Q: What does PET-OMat-S (machine-learned potential) give for monoclinic HfGe2Si3N8 [No. 8]?
A: The formation enthalpy is -0.62 eV/atom.

Q: What does GGA-PBEsol give for monoclinic AlAuAsBr [No. 9]?
A: The formation enthalpy is -0.36 eV/atom.

Task: estimate the r2SCAN+D4 result for a 2D sheet of monoclinic Sb4S3SeTe2 [No. 6] (1 ML) (remark: doubtful: it includes the strain energy of another functional's geometry).
Answer: formation enthalpy -0.17 eV/atom

Q: What does GGA-PBE give for orthorhombic SnGe4 [No. 44]?
A: The formation enthalpy is 0.04 eV/atom.

Task: estimate the r²SCAN result for eta-Ru2Zr4N.
Answer: formation enthalpy -0.97 eV/atom

Task: estimate the revTPSS result for orthorhombic NbTaTi6Si8 [No. 65] (remark: doubtful: it includes the strain energy of another functional's geometry).
Answer: formation enthalpy -0.60 eV/atom

Task: estimate the r2SCAN+rVV10 result for orthorhombic WV2RuO10 [No. 31].
Answer: formation enthalpy -1.95 eV/atom

Task: estimate the GGA-PBE result for monoclinic ZnMgSi2P4 [No. 4].
Answer: formation enthalpy -0.38 eV/atom

Task: estimate the GGA-PBEsol result for MnFeCo2P2 [Pmn21].
Answer: formation enthalpy -0.69 eV/atom

Q: What does RPBE give for rhombohedral Al2GaInO6 [No. 146] (remark: doubtful: it includes the strain energy of another functional's geometry)?
A: The formation enthalpy is -2.07 eV/atom.

Q: What does GGA-PBEsol give for cubic CdLi6Br8 [No. 225]?
A: The formation enthalpy is -1.53 eV/atom.

Task: estimate the GGA-PBE result for a 2D sheet of Ga3In3S3Te2Se (remark: doubtful: it includes the strain energy of another functional's geometry).
Answer: formation enthalpy -0.46 eV/atom

Q: What does optB86b-vdW give for Ni2GeSi [P21/m] (remark: doubtful: it includes the strain energy of another functional's geometry)?
A: The formation enthalpy is -0.41 eV/atom.

Q: What does PET-MAD-S 1.6 (machine-learned potential) give for cubic Cd2HF3 [No. 224]?
A: The formation enthalpy is -1.74 eV/atom.

Q: What does GGA-PBEsol give for orthorhombic Zr2InTlO6 [No. 38]?
A: The formation enthalpy is -2.32 eV/atom.

Q: What does SevenNet-l3i5+D3(BJ) (machine-learned potential) give for Sr4Se3S [Pm-3m]?
A: The formation enthalpy is -2.16 eV/atom.

Task: estimate the GGA-PBEsol result for monoclinic Ni4SiGe3 [No. 11].
Answer: formation enthalpy -0.42 eV/atom

Task: estimate the PET-OMAD-S (machine-learned potential) result for monoclinic Sc4Al2YN7 [No. 12].
Answer: formation enthalpy -1.72 eV/atom

Q: What does MACE-MPA-0+D3(BJ) (machine-learned potential) give for α-cristobalite GeO2 [P41212]?
A: The formation enthalpy is -1.81 eV/atom.
In experiments on GeO2 (phase not stated), the formation enthalpy is -138.7 kcal/mol (crystalline).

Q: What does SevenNet-0 (machine-learned potential) give for monoclinic PdCoSi2 [No. 4]?
A: The formation enthalpy is -0.51 eV/atom.

Q: What does DFT-LDA give for orthorhombic MoWTe4 [No. 59] (remark: doubtful: it includes the strain energy of another functional's geometry)?
A: The formation enthalpy is -0.19 eV/atom.

Q: What does r2SCAN+rVV10 give for a sheet of SnSb2Te4 [R-3m] (1 layer) (remark: doubtful: it includes the strain energy of another functional's geometry)?
A: The formation enthalpy is -0.14 eV/atom.

Q: What does GGA-PBEsol give for orthorhombic Ti2NbHf2C5 [No. 44]?
A: The formation enthalpy is -0.88 eV/atom.

Task: estimate the GGA-PBEsol result for SrMgInAg [I4/mmm].
Answer: formation enthalpy -0.21 eV/atom

Q: What does r²SCAN give for MnP-type NiSi [Pnma] (remark: doubtful: it includes the strain energy of another functional's geometry)?
A: The formation enthalpy is -0.47 eV/atom.
As measured, it has a formation enthalpy of -86.3 kJ/mol.

Task: estimate the GGA-PBE result for orthorhombic TiHfN [No. 65].
Answer: formation enthalpy -1.34 eV/atom

Q: What does GGA-PBE give for rhombohedral AlIn2ScO6 [No. 146] (remark: doubtful: it includes the strain energy of another functional's geometry)?
A: The formation enthalpy is -2.32 eV/atom.

Q: What does GGA-PBEsol give for monoclinic Ga3In2As5 [No. 5]?
A: The formation enthalpy is -0.26 eV/atom.

Task: estimate the PBE+D3(BJ) result for monoclinic Pt4TeSSe6 [No. 6].
Answer: formation enthalpy -0.38 eV/atom

Task: estimate the GGA-PBE result for ZnTe [F-43m].
Answer: formation enthalpy -0.47 eV/atom
Measurements on ZnTe (F-43m) find a formation enthalpy of -119.2 kJ/mol (experimental value from handbooks).

Task: estimate the DFT-LDA result for tetragonal SnNiAg2 [No. 129] (remark: doubtful: it includes the strain energy of another functional's geometry).
Answer: formation enthalpy 0.02 eV/atom

Q: What does DFT-LDA give for monoclinic GaIn3AlP3As2 [No. 6] (remark: doubtful: it includes the strain energy of another functional's geometry)?
A: The formation enthalpy is -0.27 eV/atom.